Calculated properties

| Crystal | Space group | Theory | Mean atomic volume [Å³ per atom] | expt. |
|---|---|---|---|---|
| Cu10Te4S13 | Cm | r²SCAN | 20.2 | - |
| Cd2TeSe | I-42d | r²SCAN | 32.0 | - |
| KAgF2 | I4_1/amd | HSE | 17.5 | - |
| LiAuGa | P-62m | r²SCAN | 16.1 | - |
| Ba3BiMnF5 | P4/nmm | r²SCAN+U | 22.3 | - |
| BaCa5O6 | C2/m | HSE | 15.1 | - |
| hexagonal europium(III) hydroxide | - | r²SCAN+rVV10 | 8.9 | - |
| Fe2Mo2O5F3 | Amm2 | r²SCAN+U | 11.8 | - |
| Cs4SrV2O8 | R-3m | GGA-PBE | 24.7 | - |
| Li3AlSiO5 | Pna2_1 | r²SCAN | 9.9 | volume 9.91 Å³/atom (296 K, diffraction) |
| PaVF6 | Fm-3m | r²SCAN+U | 19.5 | - |
| LiBeB3N4 | C2 | r²SCANh | 9.7 | - |